Computed values

Within HSE06+D3, NaAlP2Se6 (C2) is found to have a theoretical band-gap energy of 2.95 eV.
Ag2ZnSiTe4 (I-4) was studied in DFT (PBEsol), where its minimum optical phonon frequency ω_min at the Γ point (imaginary modes negative) equals 28.68 cm-1.
LiTiPtIn (F-43m) was studied in PET-OMat-S (machine-learned potential), where its longitudinal sound speed in the polycrystalline material equals 4.558 km s⁻¹, its transverse elastic wave velocity in the polycrystal equals 2.433 km s⁻¹ and its Debye temperature ΘD from the average sound velocity equals 320.0 K.
CdAlAsSe (R3m) was studied in r2SCAN meta-GGA, where its V/N equals 25.4 Å³/atom.
Within DFT (PBEsol), Y2InCu3 (P4mm) (remark: without LO-TO splitting) is found to have a highest Γ-point phonon frequency of 182 cm-1.
CaFeOS (Cmc21) was studied in DFT-LDA, where its magnetic moment equals 0.00 μB/atom.
Within HSE06 hybrid DFT, Ba4TeS3 (Pm-3m) (remark: doubtful: it includes the strain energy of another functional's geometry) is found to have a formation energy referenced to the Fm-3m phases of BaTe and BaS of 76.14 meV per atom.
Within HSE06 hybrid DFT, CsKLiInCl6 (P3m1) is found to have a theoretical band-gap energy of 5.00 eV.
Within r2SCAN meta-GGA, LaTiPd2 (P4/mmm) (with the lattice vectors of LaScPd2) is found to have a DOS near EF (about ±0.2 eV) of 1.083 states/eV per atom, an intraband plasma frequency ωp (isotropic average) of 4.435 eV, an intraband plasma frequency ωp (E ∥ ab) of 4.872 eV, an ωp ∥ c of 3.396 eV, a direction-averaged ρλ of 10.60 10⁻¹⁶ Ω m² and an ab-plane ρ × λ of 9.238 10⁻¹⁶ Ω m².
Within HSE06 hybrid DFT, Sc4Sb3S (Cmmm) is found to have a heat of formation of -1.31 eV atom⁻¹.
Cd2ThS4 (Cmmm) was studied in r²SCAN+D3(BJ)-ATM (remark: without LO-TO splitting), where its highest Γ-point phonon frequency equals 294 cm-1.
LaCuN (P42/mmc) was studied in optB88-vdW (remark: doubtful: it includes the strain energy of another functional's geometry), where its heat of formation equals -0.77 eV atom⁻¹.
Cd2Cu2SiGe (P-6m2) was studied in mBEEF, where its DOS near EF (about ±0.2 eV) equals 0.405 states/eV per atom.
Within r2SCAN meta-GGA, cadmium diphosphide (CdP2) (I4122) is found to have a theoretical lowest direct bandgap of 1.784 eV. As measured, CdP2 (P43212) has a band gap of 2.06 eV (single crystal, 300 K).
Within optB88-vdW, Bi2ScInO (P4/mmm) is found to have a DOS near EF (about ±0.2 eV) of 0.494 states/eV per atom.
Within BEEF-vdW, Rb2ZnGeSe4 (I-42m) (remark: doubtful) is found to have a directional harmonic mean hole mass ⟨1/mh*⟩⁻¹ of 0.738 mₑ.
Within MACE-MPA-0 (machine-learned potential), MnPd5 (Cmmm) is found to have a heat of formation of -0.18 eV atom⁻¹.
Within DFT (PBEsol), BaCuGe (P63/mmc) is found to have a V/N of 25.0 Å³/atom.
Within SevenNet-0 (machine-learned potential), Ta3Hg (Pm-3n) (remark: without LO-TO splitting) is found to have a highest Γ-point phonon frequency of 175 cm-1.
Within r2SCAN meta-GGA, Be4CdTe5 (I-4m2) (+1.6% uniaxial strain along [001], other dimensions held) (remark: without LO-TO splitting) is found to have a highest Γ-point phonon frequency of 505 cm-1.
Within r2SCAN meta-GGA, Heusler FeCo2Ge (Fm-3m) (+1.2% strain applied along the [110] axis) is found to have a DOS near EF (about ±0.2 eV) of 0.154 states/eV per atom, an average band velocity magnitude at EF of 9.836 10⁵ m/s, a spin polarization near EF of 97.43 %, a highest spin moment of any atom of 3.145 μB, an E_strain of 1.347 meV per atom and a σ_uniaxial (tensile > 0) of 3.201 GPa.
Zn3SSe2 (I-4m2) was studied in DFT (PBEsol) (remark: without LO-TO splitting), where its highest Γ-point phonon frequency equals 295 cm-1.
BaMg2PAs (P3m1) was studied in DFT-LDA, where its V/N equals 24.8 Å³/atom.
wurtzite boron phosphide (+2.25% (11-20) biaxial strain) was studied in r2SCAN meta-GGA, where its E_strain equals 16.41 meV per atom and its average in-plane normal stress (+ tensile, − compressive) equals 9.593 GPa.